DFT results

formula & symmetry & case & functional & remark & result & expt. \\
\hline
CsCl-type TlI & Pm-3m & - & PBEsol & without LO-TO splitting & highest zone-center phonon 33 cm-1 & zone-centre TO phonon 53 cm⁻¹ (CsCl type, infrared absorption) \\
ordered Sn$_{0.125}$Si$_{0.875}$ & P$\bar{4}$3m, No. 215 & - & PBE & - & Poisson's ratio (Hill average) 0.222; Vickers hardness (empirical estimate) 8.112 GPa; longitudinal speed of sound in a polycrystal 7.121 km/s; transverse speed of sound in a polycrystal 4.258 km/s; elastic Debye temperature 500.0 K & - \\
Hf1 O8 Si3 & P2/m, No. 10 & - & PET-MAD-S 1.6+D3(BJ) (machine-learned potential) & - & volume 8.8 Å³/atom & - \\
rock salt lithium bromide & Fm$\bar{3}$m, No. 225 & at 1.5 GPa & PBEsol & - & electron effective mass 0.34 m_e & - \\
Ge4 La1 Lu1 Ru6 & P6/mmm, No. 191 & at 3 GPa & r²SCAN & - & computed band gap 0.00 eV & - \\
Pb3ZrNb2O9 & P4/mmm & - & r²SCAN & - & formation energy -2.38 eV/atom & - \\
B2 iron rhodium & - & - & optB88-vdW & - & bulk modulus 203 GPa & - \\
rock salt sodium fluoride & - & +1.5% biaxial strain in the (111) plane & LDA & - & volume 11.4 Å³/atom & unstrained NaF (Fm-3m): volume 12.49 Å³/atom (341 K, diffraction) \\
GaAl2AsSb2 & P3m1 & -1.5% biaxial strain in the (0001) plane & SevenNet-0 (machine-learned potential) & without LO-TO splitting & highest zone-center phonon 320 cm-1 & - \\
CsRbGeI6 & F-43m & - & PET-OMat-S (machine-learned potential) & - & volume 44.7 Å³/atom & - \\
Mo1 Se1 Te1 & P$\bar{6}$m2, No. 187 & - & PBEsol & doubtful: it includes the strain energy of another functional's geometry & formation energy -0.45 eV/atom & - \\
Pt1 Si1 Zr1 & F$\bar{4}$3m, No. 216 & -0.5% biaxial strain in the (001) plane & LDA & without LO-TO splitting & highest zone-center phonon 274 cm-1 & - \\